Compound  Method  Remark  Drude plasma frequency for light polarized along c [eV]  ρλ along the c-axis [10⁻¹⁶ Ω m²]  experimental value
CoPdO₂ delafossite  DFT-PBEsol  doubtful: two programs disagree under PBEsol  0.332  2034  plasma energy 0.285 eV (single crystal, along c, 295 K, polarized reflectance)